| Compound | Space group | System | Theory | Average volume per atom [A^3/atom] | observed |
|---|---|---|---|---|---|
| Al1 Cd1 N3 Si1 | P2₁, #4 | - | DFT-HSE06 | 11.3 | - |
| SrO2 | Cmcm | - | OFR2 | 17.1 | SrO2 (I4/mmm): volume = 13.76 Å³/atom (diffraction) |
| In2 Nb5 Ti1 | I4/mmm, #139 | - | mBEEF | 18.3 | - |
| MgCoGe | P4/nmm | - | PET-OMAD-S (machine-learned potential) | 15.0 | - |
| Pb1 Si2 Sn3 | Imm2, #44 | +1.2% (100) biaxial strain | DFT-PBEsol | 30.8 | - |
| TaNbAsP | Pmm2 | -3% biaxial strain in the (001) plane | r2SCAN-L | 16.3 | - |
| YCuZn | Cmcm | - | DFT-r2SCAN | 18.4 | - |
| Co1 Ga1 Sn1 | F4̄3m, #216 | - | rev-vdW-DF2 | 17.1 | - |
| ScKTe2 | P-3m1 | - | DFT-PBEsol | 31.7 | - |
| Ag1 Al1 Zr1 | P6̄m2, #187 | [0001] axis strained uniaxially by +0.75% | LAK | 19.5 | - |
| As3 Nb3 P2 Sb1 Ta3 | C2, #5 | - | DFT-HSE06 | 17.3 | - |
| AlSb | P63/mmc | -1% biaxial strain in the (0001) plane | MACE-MPA-0 (machine-learned potential) | 23.6 | unstrained AlSb (F-43m): volume = 28.86 Å³/atom (diffraction) |
| AuAg2 | C2/m | -0.75% biaxial strain in the (001) plane | EAM (force field) | 16.9 | - |
| Hf2 Nb2 Zn1 | I4/mmm, #139 | - | PET-OMat-S (machine-learned potential) | 19.1 | - |
| orthorhombic barium hydride | - | - | DFT-PBEsol | 17.5 | volume = 18.54 Å³/atom (diffraction) |
| antiperovskite Sr3SnO | Pm-3m | -2.4% biaxial strain in the (001) plane | MACE-MPA-0 (machine-learned potential) | 26.6 | - |
| La1 Se1 Te1 Y1 | R3m, #160 | - | DFT (LDA) | 27.0 | - |
| Si1 Ta1 | Cmcm, #63 | - | optB88-vdW | 15.5 | - |
| Ca2 Pd3 Sn2 | R3m, #160 | - | PET-OMAD-S (machine-learned potential) | 20.7 | - |
| Cd2 Hg1 Te6 Zn3 | P3m1, #156 | - | DFT-r2SCAN | 31.9 | - |
| Ba3 O2 P2 Se6 | P3̄m1, #164 | +1.5% (0001) biaxial strain | PET-OMat-S (machine-learned potential) | 29.6 | - |
| Si5C | P3m1 | +1.6% biaxial strain in the (0001) plane | DFT-HSE06 | 17.1 | - |
| Ti3RhCo2 | P4/mmm | - | MACE-MPA-0 (machine-learned potential) | 13.8 | - |
| Zr4CN3 | P2/m | - | N12 | 11.9 | - |
| Cl6 Rb3 Y1 | R3̄, #148 | - | DFT (LDA) | 31.9 | - |
| Hf1 Si6 W2 | C222, #21 | - | HSEsol | 13.9 | - |
| Sr3BeN2O | P4/mmm | - | BLYP | 18.1 | - |
| Ga1 In1 Mg1 O4 | R3m, #160 | - | PET-MAD-S 1.6 (machine-learned potential) | 11.6 | - |
| YLu3Zr2P6 | Amm2 | +0.75% biaxial strain in the (010) plane | DFT-PBEsol | 19.8 | - |
| hexagonal close-packed rhodium metal | - | - | rMS-RPBEl | 13.7 | Rh (Fm-3m): volume = 13.75 Å³/atom (diffraction) |
| NaMnSb | P4/nmm | -1% uniaxial strain along [100] | MACE-MPA-0 (machine-learned potential) | 26.4 | - |
| Au2 Ir1 Zn3 | P4/mmm, #123 | - | DFT-PBEsol | 14.7 | - |